First-principles data

## ordered In0.5Al2.5P2Bi [No. 156]
HSE06 results
calculated band gap: 0.00 eV

## BaSr2Mg2As4 [No. 12]
PBEsol results
transverse speed of sound in a polycrystal: 2.542 km/s
elastic Debye temperature: 280.0 K

## Cs2Na2HgAs2 [No. 166]
HSE06 results
calculated smallest direct gap: 1.286 eV

## Cu2HgSnSe2STe [Cm]
PET-MAD-S 1.6 (machine-learned potential) results
volume: 25.1 Å³ per atom

## CdZnGe [Cmcm]
PBEsol results
remark: doubtful: the cell's symmetry or starting geometry may have kept it from a lower structure
lowest optical phonon at the zone centre (negative if imaginary): -75.80 cm⁻¹

## Na2CdSTe [No. 156]
r2SCAN results
hole mass (harmonic mean over directions): 0.390 m_e

## LuPO4 (lutetium phosphate) [No. 125]
PET-OMAD-S (machine-learned potential) results
volume: 10.6 Å³ per atom
experiment: LuPO4 (I41/amd): volume 11.40 Å³/atom (diffraction)

## HgZn2S2Se [No. 44]
SCAN+rVV10 results
volume: 22.1 Å³ per atom

## SrGa2O4 (strontium gallate) [No. 11]
HSE06+BSE results
refractive index at 589 nm with excitons: 1.979

## TaWIr6 [No. 123]
r2SCAN results
lattice constant a: 5.496 Å
lattice constant c: 3.881 Å
density: 21.50 g/cm³
mean distance to the nearest neighbour: 2.724 Å

## CN [No. 58]
PBEsol results
static dielectric constant: 6.7

## ordered In0.2Al0.8Sb0.6As0.4 [No. 119]
PET-OMAD-S (machine-learned potential) results
elastic constant C44: 37.33 GPa
Poisson's ratio (Hill average): 0.273
Vickers hardness (empirical estimate): 4.354 GPa
longitudinal speed of sound in a polycrystal: 4.564 km/s
transverse speed of sound in a polycrystal: 2.550 km/s
elastic Debye temperature: 279.6 K

## ordered W0.5Mo0.5Te2 [No. 160]
r2SCAN+rVV10 results
volume: 25.9 Å³ per atom

## ordered In0.4Ga0.4Al0.2As [No. 119]
PBEsol results
remark: doubtful: the gap is so narrow that the bands may be inverted
hole mass (harmonic mean over directions): 0.050 m_e

## Sr2IrCd [No. 8], biaxially strained by +0.75% in the (001) plane
PBEsol results
longest distance from Ir to its first shell of neighbours: 2.667 Å
strain normal to the (001) plane: -0.971 %

## scheelite-type barium tungstate, external pressure of 3 GPa
PBEsol results
static dielectric constant: 9.2
experiment: BaWO4 (I41/a) at ambient pressure: static permittivity 8.2 (ceramic, microwave frequency, sintered)

## FrInSe2 [No. 166]
r2SCAN+D3(BJ)-ATM results
static dielectric constant: 14.6

## VAgAl2 [No. 123]
r2SCAN results
lattice constant a: 2.755 Å
lattice constant c: 7.976 Å
density: 5.835 g/cm³
mean distance to the nearest neighbour: 2.714 Å

## LaCr2SiGeC [No. 99]
LDA results
magnetic moment: 0.44 μB per atom

## ordered Sr0.5Ca0.5Bi2O4 [No. 8]
rVV10 results
shear modulus (Hill average): 19.34 GPa
Young's modulus (Hill average): 48.70 GPa
highest zone-centre vibration of the computed cell: 630.0 cm⁻¹
energy of mixing from SrBi2O4 and CaBi2O4 in the C2/m structure: 2.889 meV/atom
Poisson's ratio (Hill average): 0.259

## AgHS [No. 39], biaxially strained by -0.75% in the (100) plane
r2SCAN+D3(BJ) results
remark: doubtful: it relaxed to a cell whose proportions differ from the given one's by over 8%; without LO-TO splitting
highest zone-center phonon: 2428 cm⁻¹

## RhNi7 [No. 225]
PBEsol+DMFT results
largest lasting moment of a d shell in the paramagnet: 0.431 μB
largest instantaneous moment of a d shell: 1.225 μB
mass enhancement of the quasiparticles: 2.138

## Al4Se3S3 [Cm]
PBEsol+D3 results
remark: doubtful: it includes the strain energy of another functional's geometry
formation energy: -1.02 eV per atom

## KAl2NbO6 [R3]
r2SCAN results
formation energy: -2.81 eV per atom